Computed values

Compound, Symmetry, System, expt., Functional, Remark, Result
TiCoNiZn, F-43m, -, -, PBEsol, -, volume 11.9 Å³ per atom
TaAsSe, P4/nmm, -, -, PBEsol, -, density of states within about 0.2 eV of the Fermi level 0.715 states/eV per atom
RuCrMo2N4, P-3m1, "P-3m1 configuration, 9% heteroatomic pairs", -, PET-OMat-S (machine-learned potential), -, highest zone-centre vibration of the computed cell 591.8 cm⁻¹; energy relative to the P-3m1 order with 18% unlike pairs 92.44 meV/atom
Ga8RuU2, P4/mmm, +1.6% [001] uniaxial strain, -, PBEsol, not the ground state, mean transverse strain -0.521 %
Li2SiO3, Cmc21, -, -, PBEsol, without LO-TO splitting, highest zone-center phonon 1013 cm⁻¹
ordered Hf0.5Zr0.5VSe4, P2/m, at p = 4 GPa, -, v2-sregTM, -, density of states within about 0.4 eV of the Fermi level 0.445 states/eV per atom; spin polarisation near the Fermi level 62.20 %; largest spin moment on one atom 1.252 μB
CaMnO2, P4/mmm, spins up-down-up-down, -, PBEsol, -, calculated band gap 0.00 eV
Ni5MoTaW, Cm, -, -, HSE06, -, volume 12.6 Å³ per atom
YBaSe2H, P4/mmm, -, -, PBEsol, -, volume 25.7 Å³ per atom
BiNaKRb, P63mc, -, -, r²SCAN, -, formation energy -0.52 eV per atom
ordered CdTe0.75Se0.25, P-43m, "(001)-plane biaxial strain: +1.6%, cell clamped out of plane", -, r²SCAN, -, mean distance to the nearest neighbour 2.776 Å; shortest distance from Se to its first shell of neighbours 2.726 Å; longest distance from Se to its first shell of neighbours 2.726 Å
ordered Cd0.625Mg0.375S0.875Te0.125, Cm, -, -, PBEsol, -, volume 25.0 Å³ per atom
ordered Ta0.5Nb0.5NiSi, Pmn21, at p = 4 GPa, -, PBEsol, -, volume 13.0 Å³ per atom
Re3Si, Fm-3m, -, Re3Si (phase not stated): formation enthalpy = -52.72 kJ/mol, r²SCAN, -, formation energy 0.12 eV per atom
NiCo3, R-3m, biaxially strained by +3% in the (0001) plane, -, r²SCAN, -, density of states within about 0.2 eV of the Fermi level 0.928 states/eV per atom; mean Fermi velocity 3.348 10⁵ m/s; spin polarisation near the Fermi level -72.00 %; largest spin moment on one atom 1.907 μB
Zn4Mg2SeTe5, P3m1, -, -, PBEsol, without LO-TO splitting, highest zone-center phonon 298 cm⁻¹
BiInS3, R3m, -, -, rVV10, without LO-TO splitting, highest zone-center phonon 265 cm⁻¹
V2Zr3Se10, C2/m, -, -, r²SCAN+D3(BJ), -, magnetic moment 0.15 μB per atom
Cu12WMg3, P4/mmm, -, -, PBEsol, -, density of states within about 0.4 eV of the Fermi level 0.525 states/eV per atom
elpasolite InKCs2F6, -, -, -, LDA+U, -, calculated smallest direct gap 5.532 eV
Mn3GeN2, P63/mmc, -, -, PBEsol, -, volume 9.7 Å³ per atom
wurtz-stannite GaCd2AgS4, -, -, "band gap = 2.28 eV (single crystal, 297 K, optical absorption edge)", LDA, -, calculated band gap 0.87 eV
HgZn3MnZr, R3m, -, -, PBEsol, -, density of states within about 0.2 eV of the Fermi level 0.452 states/eV per atom; spin polarisation near the Fermi level -33.10 %; largest spin moment on one atom 2.647 μB
CrTi4S4, I4/m, -, -, MACE-MPA-0 (machine-learned potential), -, shear modulus (Hill average) 47.88 GPa; Young's modulus (Hill average) 125.2 GPa; elastic constant C11 154.1 GPa; elastic constant C12 89.12 GPa; elastic constant C13 79.02 GPa; elastic constant C33 176.0 GPa
Cu4Fe3, R3, -, -, PET-OMat-S (machine-learned potential), -, volume 11.8 Å³ per atom
FeLaSi, P4/nmm, biaxially strained by +1.5% in the (100) plane, -, r²SCAN, -, volume 20.5 Å³ per atom
MgNi2O5, Cmcm, spins alternating (110) planes, -, PBEsol, -, volume 12.6 Å³ per atom
ZnNiRhTa, I-4m2, -, -, PET-OMat-S (machine-learned potential), -, elastic constant C44 89.14 GPa; Poisson's ratio (Hill average) 0.351
ordered Sn0.5Ge0.5Se, C2/m, -, -, optB88-vdW, doubtful: it includes the strain energy of another functional's geometry, energy relative to the C2/m order -4.655 meV/atom
CuSbS, Pmn21, on the lattice of CuSbSe, -, r²SCAN-L, -, density of states within about 0.2 eV of the Fermi level 0.365 states/eV per atom
rhombohedral MoLu6O12, -, -, -, PBEsol, doubtful, hole mass (harmonic mean over directions) 2.009 m_e
Ni3Co5Ir2, P3m1, -, -, PET-OMat-S (machine-learned potential), -, formation energy 0.05 eV per atom